Simulation summary

With LDA, we obtain for MoAg (Cmmm) (+2% uniaxial strain along [001]) an average DOS within approximately ±0.2 eV of the Fermi level of 0.673 states/eV per atom and a Fermi velocity averaged over the Fermi surface of 5.612 10⁵ m/s.
Calculations on hexagonal AlBN2 (P-6m2, no. 187) with PBE+D4 yield a theoretical lowest direct band-gap energy E_dir of 2.015 eV.
Calculations on L12 Ni3Ge with PBE yield a Drude plasma energy ħω_p averaged over directions of 1.712 eV, a (ρλ)_avg over directions of 26.56 10⁻¹⁶ Ω m², a Hill-averaged Poisson ratio of 0.302, a longitudinal wave speed cL in a polycrystal of 5.806 km/s, a transverse sound velocity vt of the polycrystalline aggregate of 3.089 km/s and an elastic-constant Debye temperature TD of 455.8 K.
With PBE, we obtain for orthorhombic V2NbTaO10 (Amm2, no. 38) (+1% (001) biaxial strain) a mean atomic volume of 16.1 A^3/atom.
With PBE, we obtain for tetragonal Cu2Ni (I4/mmm, no. 139) (in the PtCu2 lattice) a Fermi velocity averaged over the Fermi surface of 4.264 10⁵ m/s.
Calculations on SrHfO3 (Imma) (+3% biaxial strain in the (001) plane) with PBE yield a maximum distance from O to its first-shell neighbors of 2.151 angstrom and a strain perpendicular to the (001) plane of -1.936 %.
With SCAN, we obtain for trigonal GaBP2 (P3m1, no. 156) (+2% (0001) biaxial strain) (remark: without LO-TO splitting) an ω_max(Γ) of 694 cm⁻¹.
Calculations on trigonal PtCs2C2 (P-3m1, no. 164) (+3% [0001] uniaxial strain) with PBEsol (remark: without LO-TO splitting) yield an ω_max(Γ) of 1723 cm⁻¹. Measurements on unstrained PtCs2C2 (P-3m1) find a highest zone-centre phonon of 1835 cm⁻¹ (powder, Raman).
Calculations on orthorhombic VGaS4 (Cmmm, no. 65) (at 5 gigapascals) with PBEsol yield a mean atomic volume of 17.5 A^3/atom.
With PBEsol, we obtain for rhombohedral Al2Zr5C3 (R-3m, no. 166) a B0 of 143 GPa.
With PBEsol, we obtain for rutile SnO2 (P42/mnm) (+2.4% biaxial strain in the (110) plane, other dimensions held) a theoretical electronic band gap of 0.38 eV. As measured, SnO2 (P42/mnm) has a band gap of 3.6 eV (n-type).
Calculations on tetragonal Al2ScLaO6 (P4/mmm, no. 123) (at 20 gigapascals) with PBE yield a mean atomic volume of 9.6 A^3/atom.
Calculations on monoclinic Zn3Cd3STe5 (Cm, no. 8) (-0.5% (001) biaxial strain) with GLLB-SC yield an average electron effective mass of 0.11 m_e.
Calculations on tetragonal MgCa3O4 (P4/mmm, no. 123) with r²SCAN yield a heat of formation of -3.07 eV per atom.
With PBE, we obtain for tetragonal HfZn4SiO8 (I-4, no. 82) a theoretical lowest direct band-gap energy E_dir of 2.587 eV.
Calculations on BaPd2CSe (P4mm) (+1% biaxial strain in the (100) plane) with PBEsol yield a length of lattice vector c of 6.369 angstrom, a crystal density of 7.700 g/cm³, a nearest-neighbor distance averaged over all atoms of 2.463 angstrom, a min. Ba–1NN distance of 3.202 angstrom, a maximum distance from Ba to its first-shell neighbors of 3.366 angstrom and a strain perpendicular to the (100) plane of -0.972 %.
With PBE, we obtain for Ga2AlNSb2 (I-4m2) (-2% biaxial strain in the (110) plane) a strain perpendicular to the (110) plane of 2.287 %.
Calculations on hexagonal Li8GeO6 (P63cm, no. 185) (-1% [1-100] uniaxial strain) with rigid-ion Morse (force field) yield a mean atomic volume of 9.5 A^3/atom. As measured, unstrained Li8GeO6 (P63cm) has a volume of 9.37 Å³/atom (diffraction).
Calculations on B2 YIr (Pm-3m) with BLYP (remark: doubtful: the k-mesh, or the interpolation on it, may be too coarse) yield an average DOS within approximately ±0.2 eV of the Fermi level of 0.271 states/eV per atom and a Fermi velocity averaged over the Fermi surface of 2.286 10⁵ m/s.
Calculations on Hf3TiO8 (Immm) (-1.5% uniaxial strain along [100]) with PBEsol (remark: doubtful) yield an average electron effective mass of 1.24 m_e.
With PBEsol, we obtain for monoclinic Cd6SnSeTe6 (Cm, no. 8) an average DOS within approximately ±0.4 eV of the Fermi level of 0.199 states/eV per atom.
Calculations on trigonal Zn2HgCdS4 (P3m1, no. 156) with HSE06@PBE yield a theoretical electronic band gap of 1.59 eV.
Calculations on monoclinic ordered Sn0.5Si0.5Se2 (C2, no. 5) (-0.5% (001) biaxial strain) with PBEsol yield a maximum distance from Si to its first-shell neighbors of 2.302 angstrom and a strain perpendicular to the (001) plane of 0.324 %.
Calculations on CuPt-ordered InGaP2 (R3m) (+2% biaxial strain in the (0001) plane, other dimensions held) with LDA (remark: without LO-TO splitting) yield an ω_max(Γ) of 347 cm⁻¹. Measurements on unstrained InGaP2 (alloy, F-43m) find a highest zone-centre phonon of 372 cm⁻¹ (infrared transmission).
Calculations on cubic MgSrGe (F-43m, no. 216) with PBEsol yield an average electron effective mass of 0.08 m_e.
With PET-OMat-S (machine-learned potential), we obtain for monoclinic Co3LiNa2O6 (C2/m, no. 12) (+3% (001) biaxial strain) a mean atomic volume of 9.5 A^3/atom.
Calculations on tetragonal CaSrCs5P3 (I-4m2, no. 119) with SCAN yield an average electron effective mass of 0.44 m_e.
Calculations on orthorhombic VHfW2S8 (Pmm2, no. 25) with rSCAN (remark: doubtful: it includes the strain energy of another functional's geometry) yield a heat of formation of -1.00 eV per atom.
Calculations on a sheet of CdNi2Br6 (-2% uniaxial strain in its plane, at right angles to a shortest lattice vector) with PBEsol yield a magnetic moment of 0.44 μB per atom.
With MACE-MPA-0 (machine-learned potential), we obtain for trigonal In5CdLi6 (P3m1, no. 156) a heat of formation of -0.28 eV per atom.
With PBEsol+D3, we obtain for rhombohedral ordered GaP0.25As0.75 (R3m, no. 160) (+1% (0001) biaxial strain) a theoretical lowest direct band-gap energy E_dir of 0.362 eV. In experiments on GaP0.25As0.75 (alloy, F-43m), the band gap is 1.72 eV (film, photoluminescence).
Calculations on tetragonal AlGaFePd (P4mm, no. 99) with PBE yield a Fermi velocity averaged over the Fermi surface of 5.428 10⁵ m/s.